1. beta-silicon nitride, (0001) surface plane, 5.9 Å thick film: r2SCAN meta-GGA VBM depth below vacuum 6.40 eV
2. gallium phosphide, (110) surface plane, 3.8 Å thick film: r2SCAN meta-GGA VBM depth below vacuum 5.85 eV; vs lab value: ionisation energy = 6.01 eV ((110) face)
3. CdZn2O3 (C2), (100) surface, 15.3 Å film: DFT (PBE) VBM depth below vacuum 5.63 eV
4. indium(III) oxide, (0001)-oriented slab, film thickness ~10 Å: revTPSS VBM depth below vacuum 6.39 eV
5. ordered Ga0.25Al0.75P0.25As0.75 (No. 8), (010) surface plane, 10.0 Å thick film: WC VBM depth below vacuum 5.33 eV
6. w-BN (P63mc), (10-10) surface, 11.0 Å film: DFT (PBE) VBM depth below vacuum 6.42 eV
7. CaH4CdO4, neutral hydrogen monovacancy (VH) (site 1 of 2) in a sheet, supercell size: 20 atoms: RPBE (remark: doubtful) VBM depth below vacuum 4.95 eV
8. Ca4PAsI2 (No. 12), (010) surface plane, 4.4 Å thick film: DFT (PBE) VBM depth below vacuum 4.02 eV
9. ordered Sc0.5Al0.5N (No. 123), (110) surface plane, 4.3 Å thick film: DFT (PBEsol) VBM depth below vacuum 3.61 eV
10. B1 potassium fluoride, (001) surface plane, 13.5 Å thick film: PBE0@PBE VBM depth below vacuum 8.18 eV; vs lab value: KF (Fm-3m): ionisation energy = 10.44 eV (photoelectric threshold)
11. ordered W0.5Mo0.5S1.5Se0.5 (No. 8), 2D form, layer count 2: PBE+D3(BJ) (remark: doubtful) VBM depth below vacuum 5.63 eV
12. monoclinic indium monoselenide (No. 12), 2D form, layer count 4: HSE06@PBE VBM depth below vacuum 5.78 eV
13. TiSn4S10 (No. 12), 2D form, layer count 2: PBE+D3(BJ) VBM depth below vacuum 6.47 eV
14. wurtzite cadmium selenide (No. 186), (10-10) surface plane, 7.4 Å thick film: PBE+D3(BJ) VBM depth below vacuum 5.74 eV; vs lab value: CdSe (wurtzite, P63mc): ionisation energy = 6.5 eV
15. Sb2S3 (R-3m), sheet, 2 layers: revPBE VBM depth below vacuum 5.50 eV
16. ordered In0.25Ga0.25Al0.5N (No. 82), (100) surface plane, 4.6 Å thick film: HSE06@PBE VBM depth below vacuum 5.38 eV
17. LiBeBO3 (P-1), (010) surface, 7.9 Å film: DFT (PBE) VBM depth below vacuum 5.67 eV
18. Cd2ZnSe3 (No. 119), (100) surface plane, 8.5 Å thick film: DFT (PBEsol) VBM depth below vacuum 5.70 eV
19. strontium hydride, (111)-oriented slab, roughly 10 Å in thickness, outermost H sites occupied by Br: DFT (PBE) VBM depth below vacuum 6.65 eV
20. ordered In0.75Ga0.25P (No. 8), (010) surface plane, 4.1 Å thick film: DFT (PBEsol) VBM depth below vacuum 5.65 eV
21. indium monotelluride (No. 160), 2D form, layer count 2: r2SCAN+rVV10 VBM depth below vacuum 5.28 eV
22. YScN2 (P4/nmm), (100) surface, 6.7 Å film: HSE06 hybrid DFT VBM depth below vacuum 3.68 eV
23. BeGePAs (No. 160), (11-20) surface plane, 9.5 Å thick film: r2SCAN meta-GGA VBM depth below vacuum 5.23 eV
24. BiSb3Te6, neutral Te vacancy (site 5 of 6) in a sheet, 20-atom cell: DFT (PBEsol) (remark: doubtful) VBM depth below vacuum 4.78 eV